DFT results

compound & symmetry & system & measured & functional & remark & calculated band gap [eV] \\
\hline
A-type Lu2O3 & P-3m1 & (10-11) surface, 10.9 Å film & bulk Lu2O3 (cubic, Ia-3): band gap 5.8 eV & revPBE+D3 & - & 0.29 \\
trigonal Nb$_{2}$CN & P3m1, trigonal & (11$\bar{2}$0) surface, thickness t = 9.9 Å & - & DFT-PBE & - & 0.00 \\
monoclinic MgSn$_{2}$O$_{3}$ & P2$_{1}$/m, monoclinic & (010) surface, thickness t = 4.0 Å & - & HSE06@PBE & - & 3.44 \\
orpiment (As$_{2}$S$_{3}$) & - & two-dimensional (2D) nanosheet, 1 layer thick & bulk As2S3 (monoclinic, P21/c): band gap 2.5 eV & rev-vdW-DF2 & - & 1.97 \\
monoclinic TaSn$_{3}$Se$_{8}$ & C2/m, monoclinic & - & - & r²SCAN+rVV10 & - & 0.00 \\
orthorhombic SiP$_{2}$ & Pbam, orthorhombic & - & optical gap 1.89 eV (300 K, optical absorption) & DFT (LDA) & - & 1.01 \\
rhombohedral Al$_{3}$GaSbAs$_{3}$ & R3m, rhombohedral & - & - & DFT-r2SCAN & - & 0.95 \\
monoclinic Ta$_{4}$As$_{3}$P & C2, monoclinic & - & - & HSE06+D3(BJ)-ATM & - & 0.00 \\
rhombohedral Ag$_{2}$TiWO$_{6}$ & R3, rhombohedral & - & - & MS2 & - & 1.68 \\
orthorhombic TaNbP$_{2}$ & Imm2, orthorhombic & (100) surface, thickness t = 5.0 Å & - & DFT-PBE & - & 0.00 \\
tetragonal KBiS$_{2}$ & P4/mmm, tetragonal & (110) surface, thickness t = 11.8 Å & bulk KBiS2 (R-3m): band gap 1.55 eV (powder, diffuse reflectance) & HSE03 & doubtful: the step to a band edge, which was taken from another method's bands, may not hold here & 0.38 \\
tetragonal AgCuAl & I4mm, tetragonal & (100) surface, thickness t = 4.7 Å & - & DFT-r2SCAN & - & 0.00 \\